First-principles data

1. CaPbTeBr2 (#10): DFT-HSE06 calculated band gap 2.62 eV
2. Pt2Au3 (R-3m), +1% biaxial strain in the (0001) plane: MACE-MPA-0 (machine-learned potential) lowest optical phonon at the zone centre (negative if imaginary) 32.28 cm⁻¹
3. Ga2S2Te (#109): r2SCAN50 calculated band gap 5.45 eV
4. TiPt2Ga (#194): PET-MAD-S 1.6 (machine-learned potential) volume 16.1 Å³ per atom
5. RbVOBrCl3 (#1): WC (remark: doubtful: it includes the strain energy of another functional's geometry) formation energy -1.58 eV per atom
6. Mg6LaHf (#123): DFT-PBEsol bulk modulus 45 GPa
7. PtZnIn (#216): DFT-PBEsol elastic constant C44 18.16 GPa, Drude plasma energy (mean over directions) 7.847 eV, resistivity times mean free path, ρλ (mean over directions) 8.904 10⁻¹⁶ Ω m², Poisson's ratio (Hill average) 0.430, longitudinal speed of sound in a polycrystal 3.560 km/s, transverse speed of sound in a polycrystal 1.251 km/s
8. Ba2La4S7O (#160): DFT-r2SCAN calculated band gap 2.90 eV
9. Li2BiAsO6 (#5): DFT-r2SCAN highest zone-centre vibration of the computed cell 670.3 cm⁻¹
10. Ca2Ga2Se5 (#164): rev-vdW-DF2 (remark: without LO-TO splitting) highest zone-center phonon frequency 310 cm⁻¹
11. Al4S4TeSe (#8), -3% biaxial strain parallel to (100): HSEsol calculated smallest direct gap 1.720 eV
12. 3R-InCuO2: SCAN+rVV10 calculated band gap 0.61 eV
13. CdHg2S3 (#119): Stillinger-Weber (force field) shear modulus (Hill average) 29.42 GPa, Young's modulus (Hill average) 76.85 GPa, elastic constant C11 108.2 GPa, elastic constant C12 38.18 GPa, elastic constant C13 50.85 GPa, elastic constant C33 97.46 GPa
14. Ta2WSi6 (C222): DFT-PBEsol volume 14.0 Å³ per atom
15. LiYAuGa (#216): MACE-MPA-0 (machine-learned potential) (remark: without LO-TO splitting) highest zone-center phonon frequency 325 cm⁻¹
16. montroydite (HgO) (Pnma): r2SCAN+D3(BJ) (remark: doubtful: two programs disagree under rev-vdW-DF2) mean distance to the nearest neighbour 2.057 Å, lattice constant b 5.492 Å, lattice constant c 3.535 Å, shortest distance from Hg to another atom 2.057 Å [expt.: a = 6.613, b = 5.521, c = 3.522 Å (diffraction, on the paper's own axes)]
17. Y2CuGa3 (Cm): DFT-PBEsol volume 18.9 Å³ per atom
18. LiZrIrSn (F-43m): DFT (LDA) formation energy -0.82 eV per atom
19. AuGaSSe (R3m), on the lattice of InGaSSe: HSE06+D3(BJ) density of states within about 0.2 eV of the Fermi level 0.468 states/eV per atom
20. Y2PSb (#123): DFT (LDA) elastic constant C33 202.0 GPa, elastic constant C44 34.93 GPa, Poisson's ratio (Hill average) 0.238, longitudinal speed of sound in a polycrystal 5.199 km/s, transverse speed of sound in a polycrystal 3.050 km/s, elastic Debye temperature 346.1 K
21. MgSbS (Pmn21): GAM formation energy -0.25 eV per atom
22. VGa3 (#139): DFT-PBEsol lowest optical phonon at the zone centre (negative if imaginary) 127.4 cm⁻¹
23. CsBeBrCl2 (Cc): DFT-PBEsol volume 31.2 Å³ per atom
24. Pt5Se6Te4 (#156): HSEsol calculated band gap 0.00 eV